Calculated properties

## In2Ga2P3As (Pm), neutral As-on-P antisite (site 2 of 6), 32-atom cell
HSE06 results
mean outward relaxation of the nearest neighbours around the defect: 0.053 Å
maximum displacement of a host atom from its unrelaxed position: 0.069 Å

## La4Al3InSe8 (No. 8)
PBEsol results
theoretical band gap: 0.0 eV

## YRu2Ga2B (P4/mmm), Co substituting for Ru, 1 in 8
r2SCAN results
mean density of states in a window of roughly ±0.4 eV centred on EF: 0.351 states/eV per atom

## kesterite Cu2ZnGeS4 (I-4), Te substituting for Cu (site 2 of 2), 1 in 8
r2SCAN results
total magnetic moment per cell: 1 μB
maximum local spin moment: 0.221 μB

## Nb14VSn (No. 123), Ta_{Nb} (site 3 of 5), 1 of 28 replaced
HSE06 results
remark: doubtful: it includes the strain energy of another functional's geometry
substitution energy: 0.1 eV

## InAl4As2Sb3(010) (No. 8), 4.3 Å slab
SevenNet-0+D3(BJ) (machine-learned potential) results
surface formation energy: 0.6 J m⁻²

## anticotunnite Cs2S(001), 15.4 Å slab
HSE06 results
theoretical band gap: 2.3 eV

## LaBrI2 (No. 11)
HSE06 results
theoretical band gap: 3.5 eV

## SnZnSe2 (No. 186)
LDA results
remark: doubtful: it includes the strain energy of another functional's geometry
E_form: -0.4 eV/atom

## Co5BSi2 (No. 140)
PBEsol results
net magnetic moment μ: 0.4 Bohr magnetons per atom

## YB6 (Pm-3m), (110) surface, 8.6 Å film
r2SCAN results
theoretical band gap: 0.0 eV

## AlN (No. 225)
HSE06 results
unit-cell edge length a: 4.031 Å
crystallographic density Dx: 4.156 g cm⁻³
nearest-neighbor distance averaged over all atoms: 2.016 Å
mean Al–neighbor distance (6 nearest neighbors): 2.016 Å
experimental value: a = 4.045 Å (powder); AlN (wurtzite, P63mc): density 3.3 g/cm³ (298 K)

## K2W2O7(010) (No. 14), 20.6 Å slab
HSE06 results
theoretical smallest valence-to-conduction band gap at the same k-point: 4.427 eV

## Ag4Zn2Al (No. 65), V_{Zn}⁰, 28-site supercell, all Δμ = 0 relative to the elemental phases
r2SCAN results
defect formation energy: 0.7 eV

## β-Lu2Si2O7, H_{O} (site 3 of 3), 1 of 28 replaced
r2SCAN+rVV10 results
substitution energy: 7.0 eV

## CsK5H4F2 (C2/m)
PET-MAD-S 1.6 (machine-learned potential) results
E_form: -1.2 eV/atom

## Cu2MoCl6 (No. 148), two-dimensional (2D) nanosheet, thickness 1 layer
MS-B86bl results
net magnetic moment μ: 0.2 Bohr magnetons per atom

## SrPdIn (Pnma), Cd substituting for Pd, 1 in 8
rev-vdW-DF2 results
remark: doubtful: it includes the strain energy of another functional's geometry
substitution energy: 0.8 eV

## Ca2HgSn (No. 225)
WC results
remark: doubtful: the gap is so narrow that the bands may be crossed or inverted
theoretical band gap: 0.1 eV

## La2GeI2 (No. 164), two-dimensional (2D) nanosheet, thickness 1 layer
rVV10 results
average electron effective mass: 0.25 m_e

## Pt2Ag3 (R-3m), (10-11) surface, 7.2 Å film
r2SCAN results
electron work function: 4.7 eV

## Nb2Cr3Si (No. 194)
BEEF-vdW results
mean density of states in a window of roughly ±0.4 eV centred on EF: 0.638 states/eV per atom

## In4Al4As5Sb3 (No. 8), P_{As} (site 3 of 5), 1 of 10 replaced
GW (G₀W₀@r2SCAN) results
theoretical largest Eg near the Fermi energy: 0.895 eV
theoretical occupied-unoccupied gap: 0.895 eV

## InBiO4 (No. 13), Cl_{O} (next to 2 Bi and 1 In), 1 of 16 replaced
HSE06 results
theoretical largest Eg near the Fermi energy: 1.524 eV
theoretical occupied-unoccupied gap: 0.000 eV

## Mg3S2Te (No. 8)
PBEsol results
hole effective mass mh* harmonically averaged over directions: 0.568 m_e

## trirutile NiTa2O6
PBEsol results
maximum local spin moment: 1.560 μB
experimental value: ordered moment 1.93 μB (tri-rutile, for Ni, 2 K, neutron powder diffraction)

## Ti2IrAl8 (No. 123)
HSE06 results
volume per atom: 16 Å³ per atom

## RbSe (No. 157), Cs_{Rb} (site 1 of 2), 1 of 18 replaced
GW (G₀W₀@r2SCAN) results
theoretical largest Eg near the Fermi energy: 2.932 eV
theoretical occupied-unoccupied gap: 2.932 eV

## CdHg6ZnS8 (P-42m), neutral Hg vacancy (site 1 of 3), 32-atom cell
LDA results
theoretical occupied-unoccupied gap: 0.000 eV

## ZrTa5Nb4 (No. 123)
r2SCAN+SOC results
mean density of states in a window of roughly ±0.2 eV centred on EF: 1.350 states/eV per atom

## V5Pd (No. 12)
PBEsol results
mean density of states in a window of roughly ±0.2 eV centred on EF: 0.915 states/eV per atom

## TaSn3S8 (No. 10), Cl_{S} (site 1 of 4), 1 of 16 replaced
optB88-vdW results
remark: doubtful: it includes the strain energy of another functional's geometry
substitution energy: -0.5 eV